When a free-standing 2D crystal of W$_{2}$Se$_{3}$S (isotropic in-plane strain of +1%) is calculated with GGA-PBEsol (remark: doubtful), the conduction band minimum below the vacuum level is 3.87 eV.
We ran GGA-PBEsol on a free-standing 2D crystal of HfSTe (isotropic in-plane strain of -0.5%) and found that its electronic DOS in a window of about ±0.2 eV centered on the Fermi energy is 0.248 states/eV per atom, its strain-induced change in total energy is 0.691 meV/atom and its mean normal membrane stress (tension positive) is -0.381 N/m.
When BN [F-43m] (-2% biaxial strain in the (001) plane) is calculated with CHGNet 0.3.0 (machine-learned potential), the V/N is 5.8 A^3/atom. Measurements on unstrained BN (F-43m) find a volume of 5.91 Å³/atom (diffraction).
When PbLaTi2O6 [R32] is calculated with SCAN, the electronic DOS in a window of about ±0.2 eV centered on the Fermi energy is 0.298 states/eV per atom.
We ran GGA-PBEsol on TiTaNb$_{2}$N$_{4}$ [P3m1] (biaxially strained by -3% in the (0001) plane) and found that its V/N is 9.7 A^3/atom.
We ran GLLB-SC on Pb$_{2}$BiTaO$_{6}$ [Amm2] and found that its harmonic average of the effective mass of holes over crystal directions is 0.755 m₀.
When MnHgSe$_{2}$ [Cm] (+3% uniaxial strain parallel to [001]) is calculated with GGA-PBE, the lattice constant a is 7.375 Å, the b lattice parameter is 4.247 Å, the c is 7.603 Å, the crystallographic density D$_{x}$ is 6.174 g cm⁻³, the mean nearest-neighbor separation is 2.575 Å and the shortest Mn nearest-neighbour distance is 2.534 Å.
When AlBN$_{2}$ [P3m1] (biaxially strained by +3% in the (0001) plane) is calculated with r²SCAN, the V/N is 8.6 A^3/atom.
We ran GGA-PBEsol on BaY$_{2}$Zr [P$\bar{6}$m2] (+1% uniaxial strain parallel to [1$\bar{1}$00]) and found that its lattice constant a is 3.553 Å, its c is 11.79 Å, its crystallographic density D$_{x}$ is 5.274 g cm⁻³, its mean nearest-neighbor separation is 3.318 Å, its shortest Ba nearest-neighbour distance is 3.514 Å and its distance from Ba to its farthest first-shell neighbor is 3.931 Å.
We ran optB88-vdW on Pb$_{5}$SSe$_{2}$Te$_{2}$ [R3m] (biaxially strained by +1.2% in the (0001) plane) and found that its electron effective mass is 0.14 m₀.
When La$_{2}$ScAlO$_{6}$ [I4/m] (+1.6% biaxial strain parallel to (001), zero out-of-plane strain) is calculated with MACE-MPA-0 (machine-learned potential), the strain-induced change in total energy is 7.075 meV/atom and the half-trace of the in-plane stress tensor (compression negative) is 5.554 GPa.
When AgBiNF [P3m1] is calculated with HSE06, the computed E$_{g}$^dir is 2.080 eV.
We ran GGA-PBEsol on PbGe$_{11}$ [P3m1] (remark: without LO-TO splitting) and found that its top zone-centre optical mode is 277 1/cm.
When cadmium dichloride (CdCl$_{2}$) [P$\bar{4}$m2] is calculated with PBE+D3(BJ), the computed E$_{g}$^dir is 2.950 eV. Experimentally, CdCl2 (R-3m) has a band gap of 6.4 eV (single crystal, near-normal-incidence reflectance).
We ran PET-MAD-S 1.6 (machine-learned potential) on SrCd$_{2}$As$_{2}$ [P$\bar{3}$m1] and found that its lowest ω$_{opt}$(Γ) (< 0 if imaginary) is 61.62 1/cm.
When GaCoO$_{3}$ [Pm$\bar{3}$m] (lattice parameters set to InCoO$_{3}$ values) is calculated with revPBE, the electronic DOS in a window of about ±0.2 eV centered on the Fermi energy is 0.704 states/eV per atom, the near-E$_{F}$ spin polarization is -63.15 % and the maximum atom-resolved spin moment is 1.454 Bohr magnetons.
We ran LDA+SOC on AuAgGa$_{2}$ [Fm$\bar{3}$m] and found that its electronic DOS in a window of about ±0.2 eV centered on the Fermi energy is 0.363 states/eV per atom and its Fermi-surface average of v$_{F}$ is 11.01 10⁵ m/s.
We ran PBE+D3(BJ) on MoAsF [P$\bar{6}$m2] and found that its computed band-gap energy is 0.00 eV.
When K$_{2}$FCl [P4/mmm] is calculated with MS2, the computed E$_{g}$^dir is 5.654 eV.
When LuPdGe [P6$_{3}$mc] is calculated with PW91, the ΔE$_{f}$ is -0.88 eV per atom.
When ScInTiSiO7 [P1] is calculated with MACE-MPA-0 (machine-learned potential), the bulk elastic modulus is 131 GPa.
When TiW [Cmmm] (biaxially strained by +2% in the (010) plane) is calculated with GGA-PBE, the electronic DOS in a window of about ±0.2 eV centered on the Fermi energy is 1.488 states/eV per atom, the Fermi-surface average of v$_{F}$ is 3.834 10⁵ m/s, the strain-induced change in total energy is 10.20 meV/atom and the half-trace of the in-plane stress tensor (compression negative) is 4.973 GPa.
When In$_{2}$GaP$_{3}$ [I$\bar{4}$m2] is calculated with r²SCAN (remark: doubtful: it includes the strain energy of another functional's geometry), the ΔE$_{f}$ is -0.39 eV per atom.
When MnTiO$_{2}$Br$_{2}$ [Pmm2] is calculated with rev-vdW-DF2, the lattice constant a is 3.443 Å, the b lattice parameter is 3.786 Å, the c is 8.586 Å, the crystallographic density D$_{x}$ is 4.372 g cm⁻³, the mean nearest-neighbor separation is 2.175 Å and the shortest Br nearest-neighbour distance is 2.506 Å.
We ran SCAN on HfNb$_{3}$O$_{8}$ [Immm] and found that its electronic DOS in a window of about ±0.4 eV centered on the Fermi energy is 0.427 states/eV per atom.
We ran revPBE on Ba3ZrHf2O9 [P4/mmm] (+3% uniaxial strain along [001]) and found that its electron effective mass is 0.49 m₀.
When silicon(IV) selenide (SiSe$_{2}$) [Ibam] (lattice parameters set to SiS$_{2}$ values) is calculated with PBE+D3(BJ), the lowest ω$_{opt}$(Γ) (< 0 if imaginary) is 80.53 1/cm, the mean high-frequency relative permittivity is 6.719 and the polarization-averaged long-wavelength refractive index is 2.592.
When rock salt magnesium monoxide (+2% uniaxial strain parallel to [111]) is calculated with GGA-PBEsol, the lowest ω$_{opt}$(Γ) (< 0 if imaginary) is 378.6 1/cm, the mean high-frequency relative permittivity is 3.185, the polarization-averaged long-wavelength refractive index is 1.785 and the extraordinary minus ordinary refractive index is 0.010. Experiment gives unstrained MgO (Fm-3m) a refractive index of 1.73 (at 589 nm). Experiment gives unstrained MgO (NaCl type, Fm-3m) an electronic permittivity of 2.95 (infrared reflectivity oscillator fit).
When SnSi$_{3}$C$_{4}$ [P$\bar{4}$3m] (biaxially strained by +1% in the (111) plane) is calculated with GW (G0W0 from PBE), the computed band-gap energy is 2.39 eV.
We ran GGA-PBEsol on Ti3Ru5 [Im-3m] and found that its ΔE$_{f}$ is -0.39 eV per atom.
When PdNi [P$\bar{3}$m1] is calculated with GGA-PBE, the polycrystalline P-wave velocity is 4.847 km/s, the v$_{t}$ (polycrystal) is 2.215 km/s and the elastic-constant Debye temperature T$_{D}$ is 313.1 K.
We ran GGA-PBE on Ru$_{2}$RhNi [P3m1] and found that its lowest ω$_{opt}$(Γ) (< 0 if imaginary) is 112.1 1/cm.